Computed values

1. cadmium tin selenide (CdSnSe) (Cmme, No. 67): SCAN calculated Eg 0.00 eV
2. indium telluride (InTe) (P6₃/mmc, No. 194): optPBE-vdW calculated Eg 0.00 eV [measured: InTe (tetragonal TlSe-type, I4/mcm): band gap 0.4 eV (77 K, scanning tunnelling spectroscopy)]
3. strontium calcium oxide (SrCaO₂) (P-3m1, No. 164), 3/3 superlattice: GW (G0W0@r2SCAN) calculated Eg 5.24 eV
4. ZrTaV₄ intermetallic (Pmma, No. 51), 2/2 superlattice: HSE06 hybrid DFT calculated Eg 0.00 eV
5. V₆GaIr intermetallic (Pm-3, No. 200), 1/1 superlattice: r2SCAN meta-GGA calculated Eg 0.00 eV
6. MoPdPt intermetallic (Cmme, No. 67), 2/2 superlattice: WC calculated Eg 0.00 eV
7. V₄C₂SnGe (P-6m2, No. 187), 1/1 superlattice: MS2 calculated Eg 0.00 eV
8. rhombohedral perovskite KNbO₃: r2SCAN meta-GGA calculated Eg 2.74 eV
9. HfSSe, sheet, two layers, parallel, Se over Hf: LDA (VWN) calculated Eg 0.57 eV
10. TaTeS₃ (Ama2, No. 40): GGA-PBEsol calculated Eg 0.00 eV
11. manganese nickel sulfide (MnNiS₂) (P-4m2, No. 115): optPBE-vdW calculated Eg 0.00 eV
12. aluminum niobium vanadium oxide (Al₂NbVO₈) (Pmma, No. 51), 2/2 superlattice: DD-r2SCANH calculated Eg 5.61 eV